Formula, Symmetry, System, Functional, Result, measured
Co₃PtPd₈Ni₄, R3m, at p = 16 GPa, DFT-PBEsol, unit-cell edge length a 2.606 angstrom; unit-cell edge length c 99.65 angstrom; ρ_calc 12.40 g/cc; average nearest-neighbor distance ⟨dNN⟩ 2.497 angstrom; minimum first-shell coordination distance d_min of Pd 2.517 angstrom; longest Pd–neighbour distance in the first coordination sphere 2.739 angstrom, -
MgCo2F8, I422, -, PBE+U, unit-cell edge length a 6.153 angstrom; unit-cell edge length c 9.530 angstrom, -
ordered Sn₀.₁Si₀.₄Ge₀.₅, R3m, uniaxial strain ε = -1.6% along [0001], DFT-PBEsol, unit-cell edge length a 4.004 angstrom; unit-cell edge length c 48.31 angstrom; ρ_calc 4.414 g/cc; average nearest-neighbor distance ⟨dNN⟩ 2.397 angstrom; minimum first-shell coordination distance d_min of Sn 2.533 angstrom; longest Sn–neighbour distance in the first coordination sphere 2.609 angstrom, -
ordered Sn₀.₂Si₀.₈C, Imm2, -3% (001) biaxial strain, DFT-PBE, unit-cell edge length a 3.089 angstrom; b-axis lattice constant 15.52 angstrom; unit-cell edge length c 4.608 angstrom; ρ_calc 4.378 g/cc; average nearest-neighbor distance ⟨dNN⟩ 1.890 angstrom; minimum first-shell coordination distance d_min of Sn 2.103 angstrom, -
ordered Sn₀.₂₅Ge₀.₇₅Se₀.₇₅Te₀.₂₅, Pm, -, rev-vdW-DF2, unit-cell edge length a 4.429 angstrom; b-axis lattice constant 4.058 angstrom; unit-cell edge length c 11.47 angstrom; ρ_calc 5.649 g/cc; average nearest-neighbor distance ⟨dNN⟩ 2.632 angstrom; angle β between the conventional lattice vectors a and c 90.85 degrees, -
Y₂GeSiO₇, Cm, uniaxial strain ε = -1.5% along [001], DFT-PBE, unit-cell edge length a 7.006 angstrom; b-axis lattice constant 9.210 angstrom; unit-cell edge length c 4.820 angstrom; ρ_calc 4.265 g/cc; average nearest-neighbor distance ⟨dNN⟩ 1.794 angstrom; minimum first-shell coordination distance d_min of Si 1.644 angstrom, -
Ta₂ZnSn, Pmmm, +0.8% (001) biaxial strain, DFT-PBE, unit-cell edge length a 2.939 angstrom; b-axis lattice constant 4.360 angstrom; unit-cell edge length c 5.741 angstrom; ρ_calc 12.32 g/cc; average nearest-neighbor distance ⟨dNN⟩ 2.824 angstrom; minimum first-shell coordination distance d_min of Ta 2.777 angstrom, -
ordered Mg₀.₂₅Cd₀.₅Zn₀.₁₂₅Hg₀.₁₂₅Te, Imm2, -1% (001) biaxial strain, DFT-PBE, unit-cell edge length a 9.157 angstrom; b-axis lattice constant 9.163 angstrom; unit-cell edge length c 13.23 angstrom; ρ_calc 5.339 g/cc; average nearest-neighbor distance ⟨dNN⟩ 2.785 angstrom; minimum first-shell coordination distance d_min of Te 2.712 angstrom, -
rutile RuO₂, -, +2.4% (001) biaxial strain, DFT-PBEsol, unit-cell edge length a 4.576 angstrom; unit-cell edge length c 3.034 angstrom; ρ_calc 6.956 g/cc; average nearest-neighbor distance ⟨dNN⟩ 1.964 angstrom; minimum first-shell coordination distance d_min of Ru 1.964 angstrom; longest Ru–neighbour distance in the first coordination sphere 1.980 angstrom, "unstrained RuO2 (tetragonal, P42/mnm): a = 4.51, c = 3.11 Å, density = 6970 kg/m³ (298 K)"
NaNi₃O₂F₆, P2₁/c, -, PBE+U, unit-cell edge length a 5.558 angstrom; b-axis lattice constant 4.766 angstrom; unit-cell edge length c 10.67 angstrom; angle β between the conventional lattice vectors a and c 97.10 degrees, -
Mn5CdO8, F222, -, PBE+U, unit-cell edge length a 8.304 angstrom; b-axis lattice constant 8.387 angstrom; unit-cell edge length c 9.806 angstrom, -
ordered InP₀.₂₅As₀.₂₅Sb₀.₅, P3m1, -, DFT-PBEsol, unit-cell edge length a 4.415 angstrom; unit-cell edge length c 14.51 angstrom; ρ_calc 5.481 g/cc; average nearest-neighbor distance ⟨dNN⟩ 2.672 angstrom, -
Si4C3Ge, Pm, +1% biaxial strain in the (001) plane, DFT-PBEsol, unit-cell edge length a 5.462 angstrom; b-axis lattice constant 3.219 angstrom; unit-cell edge length c 5.748 angstrom; ρ_calc 3.632 g/cc; average nearest-neighbor distance ⟨dNN⟩ 1.958 angstrom; minimum first-shell coordination distance d_min of Si 1.860 angstrom, -
monoclinic InGaO₃, C2/m, -, DFT-PBEsol, unit-cell edge length a 13.00 angstrom; b-axis lattice constant 3.233 angstrom; unit-cell edge length c 6.020 angstrom; ρ_calc 6.237 g/cc; average nearest-neighbor distance ⟨dNN⟩ 1.903 angstrom; angle β between the conventional lattice vectors a and c 101.8 degrees, -
ordered Ba₀.₅Ca₀.₅TiO₃, P4/mmm, -, DFT-r2SCAN, unit-cell edge length a 3.931 angstrom; unit-cell edge length c 7.848 angstrom; ρ_calc 5.055 g/cc; average nearest-neighbor distance ⟨dNN⟩ 2.107 angstrom; minimum first-shell coordination distance d_min of O 1.898 angstrom; longest O–neighbour distance in the first coordination sphere 2.025 angstrom, -
collinsite (Ca₂MgH₄P₂O₁₀), -, -, DFT-PBEsol, unit-cell edge length a 5.442 angstrom; b-axis lattice constant 5.704 angstrom; unit-cell edge length c 6.782 angstrom; ρ_calc 2.983 g/cc; average nearest-neighbor distance ⟨dNN⟩ 1.485 angstrom, "a = 5.734, b = 6.78, c = 5.441 Å (single crystal, single-crystal diffractometry, on the paper's own axes), density = 2.99 g/cm³ (collinsite, single crystal, measured specific gravity, may contain some Fe)"
MgZn₂O₃, R3, +1.6% (0001) biaxial strain, DFT-PBEsol, unit-cell edge length a 5.723 angstrom; unit-cell edge length c 15.25 angstrom; ρ_calc 4.679 g/cc; average nearest-neighbor distance ⟨dNN⟩ 1.983 angstrom; minimum first-shell coordination distance d_min of Mg 1.978 angstrom; longest Mg–neighbour distance in the first coordination sphere 1.996 angstrom, -
Bi-IV, -, -1.6% (001) biaxial strain, DFT-PBEsol, unit-cell edge length a 11.16 angstrom; b-axis lattice constant 6.557 angstrom; unit-cell edge length c 6.637 angstrom; ρ_calc 11.43 g/cc; average nearest-neighbor distance ⟨dNN⟩ 3.296 angstrom; minimum first-shell coordination distance d_min of Bi 3.239 angstrom, "Bi (Cmce): a = 4.53, c = 4.87 Å (film, 1 layer, 295 K, STM, on the paper's own axes); unstrained Bi (R-3m): density = 9.78 g/cm³"
Mo₂VReS₈, Pmm2, -2.4% (010) biaxial strain, r2SCAN+D3(BJ), unit-cell edge length a 3.107 angstrom; b-axis lattice constant 11.97 angstrom; unit-cell edge length c 5.357 angstrom; ρ_calc 5.715 g/cc; average nearest-neighbor distance ⟨dNN⟩ 2.354 angstrom; minimum first-shell coordination distance d_min of Mo 2.365 angstrom, -
NaAg2NiF6, P1, -, PBE+U, unit-cell edge length a 5.633 angstrom; b-axis lattice constant 5.683 angstrom; unit-cell edge length c 6.020 angstrom, -
ScCo3B2, P6/mmm, +0.75% biaxial strain in the (11-20) plane, DFT-PBE, unit-cell edge length a 4.920 angstrom; unit-cell edge length c 2.979 angstrom; ρ_calc 6.512 g/cc; average nearest-neighbor distance ⟨dNN⟩ 2.182 angstrom; minimum first-shell coordination distance d_min of Co 2.053 angstrom; longest Co–neighbour distance in the first coordination sphere 2.059 angstrom, unstrained ScCo3B2 (P6/mmm): a = 4.889 Å (298 K)
ordered Ge₁.₅Si₁.₅N₄, C2, uniaxial strain ε = +1.2% along [001], DFT (LDA), unit-cell edge length a 9.351 angstrom; b-axis lattice constant 6.574 angstrom; unit-cell edge length c 6.622 angstrom; ρ_calc 4.776 g/cc; average nearest-neighbor distance ⟨dNN⟩ 1.757 angstrom; minimum first-shell coordination distance d_min of Si 1.727 angstrom, -
Ag₂CuSn, Pmn2₁, -2.4% (001) biaxial strain, DFT-PBEsol, unit-cell edge length a 4.512 angstrom; b-axis lattice constant 4.866 angstrom; unit-cell edge length c 6.050 angstrom; ρ_calc 9.952 g/cc; average nearest-neighbor distance ⟨dNN⟩ 2.782 angstrom; minimum first-shell coordination distance d_min of Cu 2.784 angstrom, -
TaNbCN, Pm, +2% (001) biaxial strain, DFT-PBEsol, unit-cell edge length a 5.253 angstrom; b-axis lattice constant 2.909 angstrom; unit-cell edge length c 5.901 angstrom; ρ_calc 11.04 g/cc; average nearest-neighbor distance ⟨dNN⟩ 2.245 angstrom; minimum first-shell coordination distance d_min of Nb 2.254 angstrom, -